{"formula": "L12-ordered Fe₃Pt", "xc": "r²SCAN", "average DOS within approximately ±0.2 eV of the Fermi level [states/eV per atom]": 0.960, "mean Fermi speed [10⁵ m/s]": 3.083, "near-E_F spin polarization [%]": -78.84, "maximum site-projected spin moment [μB]": 3.042, "experiment": "ordered moment 2.7 μB (for Fe)"}
{"formula": "Sr2HfO4", "sg": "Pbam", "xc": "AM05", "computed E_g [eV]": 3.4}
{"formula": "sodium nickel oxide Na₂NiO₂", "sg": "#164", "case": "V_{Ni} (q = 0), calculated in a cell of 35 atoms", "xc": "PBEsol", "remark": "doubtful: the moment doesn't fit the electron count, so bands are partly filled on this k-mesh", "cell spin magnetic moment [μB]": 5.775, "maximum site-projected spin moment [μB]": 0.674}
{"formula": "gamma-indium monoselenide", "case": "two-dimensional structure, 2-layer-thick film", "xc": "LDA (VWN)", "direction-averaged hole mass m_h (harmonic mean) [m_0]": 1.778}
{"formula": "Cs3ZnBr5", "sg": "I4/mcm", "case": "Cu substituting for Zn, 1 in 4", "xc": "LDA", "computed largest E_g near the Fermi energy [eV]": 3.464, "computed gap between the highest occupied and lowest unoccupied levels [eV]": 0.000}
{"formula": "alpha-quartz SiO2", "sg": "P3221", "case": "(0001) surface, 16.3 Å film", "xc": "PBEsol", "EA [eV]": 4.6, "experiment": "SiO2 (phase not stated): electron affinity 0.9 eV"}
{"formula": "lanthanum iron germanide LaFe₂Ge₂", "sg": "#139", "case": "(101) face, 3.8 Å thick film", "xc": "PBE", "remark": "doubtful", "computed E_g [eV]": 0.0, "experiment": "bulk LaFe2Ge2 (I4/mmm): band gap 0 eV (a metal, no gap)"}
{"formula": "Si (silicon)", "case": "Li_{Si}, 1 out of 32", "xc": "PBEsol", "remark": "doubtful: the moment doesn't fit the electron count, so bands are partly filled on this k-mesh", "cell spin magnetic moment [μB]": 1.668, "maximum site-projected spin moment [μB]": 0.093}
{"formula": "sodium palladium carbide Na₂PdC₂", "sg": "#164", "case": "(112̄0) face, 8.9 Å thick film", "xc": "HSE06@PBE", "computed E_g [eV]": 1.6, "experiment": "bulk Na2PdC2 (P-3m1): smallest direct gap 2.09 eV (powder, diffuse reflectance)"}
{"formula": "indium gallium aluminum phosphide In₂Ga₂AlP₅", "sg": "#44", "case": "(010) face, 7.9 Å thick film", "xc": "PBEsol", "computed E_g [eV]": 1.1}
{"formula": "ZnGeN₂ (zinc germanium nitride)", "sg": "#166", "case": "In_{Zn}, 1 out of 7", "xc": "PBEsol", "computed largest E_g near the Fermi energy [eV]": 0.575, "computed gap between the highest occupied and lowest unoccupied levels [eV]": 0.000, "experiment": "undoped ZnGeN2 (Pna21): band gap 3.42 eV (powder)"}
{"formula": "GeS2", "sg": "P42/nmc", "case": "sheet, 4 layers", "xc": "PBE+D3(BJ)", "cleavage energy E_cl [J m⁻²]": 0.3}